- Sc6Co4NiPd (space group I4/mmm): r2SCAN theoretical density 5.809 g/cc, mean distance to the closest neighbouring atom 2.722 Å, a 4.492 Å, unit cell dimension c 19.00 Å, avg. distance from Pd to its 14 NNs 2.954 Å, avg. distance from Ni to its 14 NNs 2.952 Å
- MgHfIrAl (space group F-43m): HSE06 heat of formation -0.61 eV/atom
- Mg3SSe2 (space group Immm): PET-OMAD-S (machine-learned potential) heat of formation -1.33 eV/atom
- LaN (space group I-43m): r2SCAN V/N 28.5 Å³/atom [experiment: LaN (Fm-3m): volume = 18.62 Å³/atom (diffraction)]
- Na3InP2 (space group Ibam), biaxial ε∥ = -1%, (001) plane: TASK computed direct band gap 2.397 eV [experiment: unstrained Na3InP2 (P21/c): band gap = 1.37 eV (powder, UV-Vis reflectance)]
- TiPt2Se3Te3 (space group P3m1), lattice fixed to that of HfPt2Se3Te3: r2SCAN average DOS within approximately ±0.2 eV of the Fermi level 0.253 states/eV per atom
- ordered AlAs0.25Sb0.75 (space group I-42m): LDA computed direct band gap 0.973 eV
- ordered Si0.25Ge0.75 (space group R3m), biaxial ε∥ = -3%, (0001) plane: r2SCAN strain along the (0001) plane normal 1.104 %
- LaCo2B2 (space group I4/mmm), biaxial ε∥ = -2%, (001) plane: HSE06 computed energy gap 0.00 eV [experiment: unstrained LaCo2B2 (I4/mmm): band gap = 0 eV (metallic, no gap)]
- Cd5OSe4 (space group I-4m2): HSE06 computed energy gap 1.26 eV
- BeZnHgTe3 (space group Cc): DD-RSH-CAM+SOC computed energy gap 1.84 eV
- LiHSe (space group Cc), uniaxial [001] strain of +1.6%: PET-OMat-S (machine-learned potential) lowest zone-centre optic mode frequency (negative when imaginary) 74.09 cm^-1
- Y3AlIn2O9 (space group Cc): r2SCAN V/N 13.2 Å³/atom
- Ag2Fe2TeS3 (space group C2): LDA (remark: not the ground state; doubtful) average DOS within approximately ±0.2 eV of the Fermi level 0.664 states/eV per atom
- TlNbOBr4 (space group C2): rVV10 V/N 27.5 Å³/atom
- YAuAg (space group Cmcm): PBEsol (remark: without LO-TO splitting) highest phonon wavenumber at q = 0 (without LO–TO splitting) 159 cm^-1